Computed values

Cu5Ni5Sc2 in Pmmm, La replacing Sc (La_Sc) (next to 10 Cu and 8 Ni), 1 in every 4 substituted
functional: r2SCAN+SOC
mean density of states in a window of roughly ±0.4 eV centred on EF: 0.654 states/eV per atom

Au3K2CsSb2 in R-3m
functional: hybrid DFT (HSE06)
computed widest DOS gap near the Fermi level EF: 1.476 eV
computed ε(lowest unoccupied) − ε(highest occupied): 1.476 eV

Fe2VNb in P4/mmm, Ta replacing vanadium (Ta_V), 1 in every 8 substituted
functional: SevenNet-l3i5 (machine-learned potential)
remark: doubtful: it relaxed to a cell whose proportions differ from the given one's by over 8%
ΔE_sub: 0.02 eV

CoNa2Se2 in Ibam
functional: DFT (PBEsol)
remark: not the ground state
mean density of states in a window of roughly ±0.4 eV centred on EF: 0.689 states/eV per atom
near-EF spin polarization: -45.04 %
maximum local spin moment: 2.075 μB

Zn3Sr (11-20) surface in R-3m, 8.6 Å thick
functional: DFT (PBEsol)
mean density of states in a window of roughly ±0.2 eV centred on EF: 0.497 states/eV per atom

In2Al2P3As in Fmm2, neutral In interstitial, 32-atom cell, from the pure elements
functional: DFT (r2SCAN)
formation enthalpy: 4.66 eV

Pd4Ni2Si5Ge3 in Cm
functional: DFT (PBEsol)
E_f: -0.35 eV/atom

Al4Ga3InSb8 in C2
functional: DFT (r2SCAN)
cell volume per atom: 30.0 Å3/atom

Rb2AgTaS4 in Fddd, (010) surface, 13.5 Å film
functional: hybrid DFT (HSE06)
mean nearest-neighbor separation: 2.581 Å
film thickness (nucleus to nucleus): 12.51 Å
minimum distance between any two atoms: 2.268 Å

Mn2CdBr6, two-dimensional crystal
functional: DFT-LDA
ionisation energy: 6.54 eV

Rh7Ru5 in P2/m, neutral Ru vacancy (V_Ru) (next to 6 Rh and 6 Ru), simulation box of 24 atoms
functional: DFT (r2SCAN)
mean outward displacement of first-shell atoms from the defect site: -0.034 Å
maximum host-atom displacement: 0.046 Å

SnNiSb in R-3m
functional: PBEsol+DMFT
highest long-lived on-site d-electron moment in the paramagnetic (PM) phase: 0.049 μB
largest equal-time local magnetic moment of any d shell: 0.955 μB

TaTi2C3 in P-3m1, (11-20) surface, 9.2 Å film
functional: DFT (r2SCAN)
surface formation energy: 3.86 J/m²

AgKSe (100) surface in P4/nmm, 13.3 Å thick
functional: hybrid DFT (HSE06)
ionisation energy: 4.08 eV

AlPtNi in Pnma
functional: DFT (PBEsol)
E_f: -0.74 eV/atom

MoTiW2S8 in Pmm2, P replacing S (P_S) (next to 2 Mo and 1 W), 1 in every 32 substituted
functional: rVV10
ΔE_sub: 1.75 eV

AuLaBa2 (110) surface in P4mm, 5.5 Å thick
functional: HSEsol+SOC
computed E_gap: 0.00 eV

LaMn2GeSi in I4mm
functional: DFT (r2SCAN)
a-axis lattice constant: 4.028 Å
c lattice constant: 11.11 Å

NiMg2S3O in Amm2
functional: DFT (r2SCAN)
E_f: -1.22 eV/atom

Al3Cu7 (100) surface in C2/m, 12.8 Å thick
functional: EAM (force field)
surface formation energy: 1.45 J/m²

Sc3As2Te in P63/mmc, Se replacing Te (Se_Te), 1 in every 8 substituted
functional: DFT (r2SCAN)
a-axis lattice constant: 3.944 Å
c lattice constant: 19.47 Å
⟨dNN⟩ (dopant site, 6-fold coordination): 2.895 Å
change in cell volume per atom: -0.779 %

MnGe (10-10) surface in P6/mmm, 11.6 Å thick
functional: hybrid DFT (HSE06)
computed E_gap: 0.00 eV
experimental value: bulk MnGe (P213): band gap 0 eV (a metal, no gap)

Sr2PtNSb in P4/mmm, Sn substituting for Sb, 1 in 6
functional: r2SCAN+SOC
ΔE_sub: 1.11 eV

Ga4Co5Mg (110) surface in P4/mmm, 6.1 Å thick
functional: hybrid DFT (HSE06)
computed E_gap: 0.00 eV